Simulation summary

Sr$_{2}$PH [No. 156] | rSCAN | electron effective mass m* 1.39 m_e
W$_{3}$VGe$_{2}$Si$_{6}$ [No. 8], (100) in-plane biaxial strain of +2% | r2SCAN | electronic DOS in a window of about ±0.4 eV centered on the Fermi energy 0.253 states/eV per atom
MoTe$_{4}$Br, two-dimensional crystal | HSE06@PBE | computed E$_{g}$^dir 1.566 eV
AlB5N6 [Amm2], at 1.5 GPa | rev-vdW-DF2 | volume 9.4 Å3/atom
AlVO4 [P-421m], at 12 GPa | PBEsol | volume 9.0 Å3/atom
rutile SnO$_{2}$, (001) in-plane biaxial strain of +3% | PBE | lattice constant a 4.965 Å | c lattice constant 3.180 Å | density 6.385 g/cm³ | average distance from each atom to its closest neighbor 2.086 Å | minimum distance from O to its nearest neighbors 2.086 Å | longest O–X distance (X = first-shell neighbor) 2.161 Å [experimental value: unstrained SnO2 (P42/mnm): a = 4.72, c = 3.18 Å (powder, room-temperature XRD), density 7 g/cm³ (288 to 298 K)]
yttrium scandium tantalum oxide YScTa$_{2}$O$_{8}$ [No. 3], (001) in-plane biaxial strain of +1.5% | LDA | electron effective mass m* 1.80 m_e
BiInK2I6 [Fm-3m] | PET-OMAD-S (machine-learned potential) (remark: without LO-TO splitting) | maximum zone-center phonon frequency (no LO-TO splitting) 105 cm⁻¹